Calculated properties

SnSi₉ [I4̄] by HSE => calculated largest energy gap near the Fermi level 1.146 eV, calculated highest occupied to lowest unoccupied eigenvalue gap 1.146 eV
orthorhombic perovskite zinc metagermanate, point defect Si_Zn, substituted fraction x = 1/8 by HSE => calculated largest energy gap near the Fermi level 2.618 eV, calculated highest occupied to lowest unoccupied eigenvalue gap 0.000 eV
HP3-silicon(IV) sulfide, point defect Fe_Si, substituted fraction x = 1/8 by LDA+U (remark: doubtful) => calculated largest energy gap near the Fermi level 1.085 eV
AgHg₂InS₄ [I4̄2m], neutral point defect Krᵢ, 32-atom supercell by HSE => calculated largest energy gap near the Fermi level 1.011 eV, calculated highest occupied to lowest unoccupied eigenvalue gap 1.011 eV
Sr₃Ga₃Ge₂TaO₁₄ [P321] by HISS => calculated largest energy gap near the Fermi level 6.379 eV, calculated highest occupied to lowest unoccupied eigenvalue gap 6.379 eV
Cd₃S₂Se [Pmn2₁], point defect Ga_Cd (next to 4 S), substituted fraction x = 1/12 by GGA-PBEsol => calculated largest energy gap near the Fermi level 0.389 eV, calculated highest occupied to lowest unoccupied eigenvalue gap 0.000 eV
In₂Ga₃N₅ [Imm2] by HSE => calculated largest energy gap near the Fermi level 1.645 eV, calculated highest occupied to lowest unoccupied eigenvalue gap 1.645 eV; vs measured: In2Ga3N5 (alloy, P63mc): band gap 2.05 eV (film, optical transmission)
wurtzite cadmium monosulfide [P6₃mc], point defect Ca_Cd, substituted fraction x = 1/18 by r2SCAN0 => calculated largest energy gap near the Fermi level 3.266 eV, calculated highest occupied to lowest unoccupied eigenvalue gap 3.266 eV; vs measured: undoped CdS (wurtzite, P63mc): band gap 2.42 eV (at Γ)
CuIrGeS4 [Imma], neutral S vacancy (next to 1 Cu, 1 Ge and 2 Ir), 28-atom cell by DD-r2SCANH => calculated largest energy gap near the Fermi level 1.089 eV, calculated highest occupied to lowest unoccupied eigenvalue gap 1.089 eV
Zn5SSe2Te2 [I-4m2], Sb substituting for Zn (next to 4 Te), 1 in 15 by HSE => calculated largest energy gap near the Fermi level 0.624 eV, calculated highest occupied to lowest unoccupied eigenvalue gap 0.476 eV, net spin magnetic moment per cell 1 Bohr magnetons, largest local magnetic moment (spin contribution) 0.361 Bohr magnetons
LiTlZnSe₂ [P3m1], point defect In_Tl, 25% In substitution by r2SCAN+rVV10 => calculated largest energy gap near the Fermi level 0.962 eV, calculated highest occupied to lowest unoccupied eigenvalue gap 0.962 eV
In₂GaAl₃P₆ [Pm], neutral point defect Inᵢ, 24-atom supercell by DFT-LDA => calculated largest energy gap near the Fermi level 0.378 eV, calculated highest occupied to lowest unoccupied eigenvalue gap 0.000 eV